Compound & Symmetry & Case & Theory & Theoretical band gap [eV] & measured \\
\hline
CsFrTe & P-62m & - & r2SCAN+rVV10 & 1.74 & - \\
CsNaH2 & Cmcm & - & DFT-HSE06 & 4.40 & - \\
AcCl₆Lu & P-6 & - & DFT-HSE06 & 5.72 & - \\
CoF₆K₃ & P2₁/c & non-spin-polarized & r2SCAN+U & 3.92 & - \\
CHf₂O₂ & R-3m & - & DFT-HSE06 & 1.68 & - \\
AcLaNa₂S₄ & R-3m & - & r2SCAN+rVV10 & 2.94 & - \\
AlKNi₂O₆ & Cm & - & DFT-HSE06 & 3.32 & - \\
MnScO3 & P-1 & - & r2SCAN+U+rVV10 & 1.95 & - \\
Ag₄Cr₃K₂O₁₂ & Cmcm & - & r2SCAN+U & 1.66 & - \\
AgKS₂ & P4/mbm & - & HSEsol & 1.70 & - \\
AlCu₂GaSe₄ & I-4 & - & DFT-HSE06 & 1.78 & CuAl0.5Ga0.5Se2 (alloy): band gap 2.21 eV (single crystal, 10 K, from A exciton series, wavelength-modulated reflectivity) \\
LiYTe2 & Fd-3m & - & an optimally tuned hybrid with spin-orbit coupling & 1.75 & - \\
double perovskite F₆GaK₂Na & - & - & r2SCAN0 & 10.22 & - \\
LuNi₂Si & P6₃/mmc & - & DFT-r2SCAN & 0.00 & - \\
ClO₆Sb₃Te & Cm & - & DFT-HSE06 & 3.82 & - \\
SrBr2 & I41/amd & - & DFT-HSE06 & 5.81 & - \\
ZnHf3P2N8 & R-3m & - & DFT-HSE06 & 0.00 & - \\
CsSbAs2O6 & P-3m1 & - & DFT-HSE06 & 3.58 & - \\
K2Ag2SnS4 & Fddd & - & r2SCAN+rVV10 & 1.95 & K2Ag2SnS4 (orthorhombic): band gap 2.66 eV \\
Be7Se4S3 & C2 & - & HSEsol & 3.47 & - \\
As₂F₇Na & Imm2 & - & DFT-HSE06 & 6.40 & - \\
rhombohedral AlBiO₃ & R3c & - & DFT-HSE06 & 4.06 & - \\
BaF₄Mg & Cmc2₁ & - & DFT-HSE06 & 9.31 & optical gap 9.5 eV (absorption onset from transmission and excitation spectra) \\
AcCdInO₄ & P4₁22 & - & DFT-r2SCAN & 1.74 & - \\
KNa₂P & Fm-3m & - & DFT-HSE06 & 1.77 & - \\
LuMgPb & I4/mmm & - & DFT-r2SCAN & 0.00 & - \\
BC₃N₃Sr₂ & P2₁/m & - & DFT-r2SCAN & 1.19 & - \\
CdPbPo₂ & P3m1 & - & r2SCAN+rVV10 & 0.73 & - \\
CmNiOs & Imma & - & DFT-r2SCAN & 0.00 & - \\
Cs₂F₆Hf & P-3m1 & - & DFT-HSE06 & 9.37 & - \\
NaLiO & P4/nmm & - & DD-r2SCANH & 7.25 & - \\
Be₂HgO₃ & Cmmm & - & DD-r2SCANH with spin-orbit coupling & 3.49 & - \\